Computed values

We ran r2SCAN+U on Mg2TiTcO6 (magnesium titanium technetium oxide) (space group R3) and found that its atomic volume is 10.4 Å³ per atom.

When Fe2TiSiB (space group Cmcm) is calculated with r2SCAN meta-GGA, the atomic volume is 12.0 Å³ per atom.

We ran r2SCAN+rVV10 on TlCuMn2Te4 (space group Ima2) and found that its atomic volume is 26.4 Å³ per atom.

We ran r2SCAN meta-GGA on Cs3BiF6 (cesium bismuth fluoride) (space group P21/c) and found that its atomic volume is 24.8 Å³ per atom.

We ran DFT (PBE) on Pb7S2Br10 (space group Pm) (spin-paired calculation) and found that its atomic volume is 34.7 Å³ per atom.

When Li3AsF6 (space group P-1) is calculated with r2SCAN meta-GGA, the atomic volume is 11.3 Å³ per atom.

When Li2B4O7 (space group I41cd) is calculated with r2SCAN meta-GGA, the atomic volume is 9.0 Å³ per atom. In the lab, Li2B4O7 (I41cd) shows a volume of 8.85 Å³/atom (diffraction).

We ran DFT (PBE) on YCo4B3C (space group P21/m) and found that its atomic volume is 9.6 Å³ per atom.

We ran DFT (PBE) on ScHSe (space group P63/mmc) and found that its atomic volume is 14.1 Å³ per atom.

When Ba3C2N4Te (space group P-3m1) is calculated with r2SCAN meta-GGA, the atomic volume is 24.9 Å³ per atom.

We ran r2SCAN+U on FeBrCl (space group I-4) and found that its atomic volume is 24.6 Å³ per atom.

When BaMgMnN2 (space group P4/nmm) is calculated with r2SCAN meta-GGA, the atomic volume is 15.2 Å³ per atom.

We ran r2SCAN+rVV10 on LiHoC2N4 (space group C2/m) and found that its atomic volume is 13.4 Å³ per atom.

When PbHgO2 (lead mercury oxide) (space group R-3m) is calculated with r2SCAN+rVV10, the atomic volume is 20.3 Å³ per atom.

When NiTa4B4H (space group Immm) is calculated with r2SCAN meta-GGA, the atomic volume is 10.2 Å³ per atom.

When Cr5MnB4 (chromium manganese boride) (space group P4/m) is calculated with DFT (PBE), the atomic volume is 8.9 Å³ per atom.

When Hf3Ni2Os3B2 (space group Pmc21) is calculated with r2SCAN meta-GGA, the atomic volume is 13.5 Å³ per atom.

We ran r2SCAN+D3 on BaSbCl (space group Pnma) and found that its atomic volume is 31.7 Å³ per atom.

We ran DFT (PBE) on thiospinel Cr2MnS4 and found that its atomic volume is 18.1 Å³ per atom. Experiment gives it a volume of 18.45 Å³/atom (diffraction).

When K2Na3AuO4 (potassium sodium gold oxide) (space group C2/m) is calculated with r2SCAN+rVV10, the atomic volume is 16.3 Å³ per atom.

When α-PdCl2 (space group Pnnm) is calculated with optB86b-vdW, the atomic volume is 22.8 Å³ per atom. As measured, PdCl2 (Pnnm) has a volume of 23.33 Å³/atom (diffraction).

We ran r2SCAN meta-GGA on mullite-type Al2Fe2Bi2O9 and found that its atomic volume is 12.9 Å³ per atom.

We ran r2SCAN meta-GGA on AgCuF4 (silver copper fluoride) (space group P-1) and found that its atomic volume is 13.3 Å³ per atom.

When Na2BaFeO5 (sodium barium iron oxide) (space group P4/nmm) is calculated with r2SCAN+U, the atomic volume is 13.4 Å³ per atom.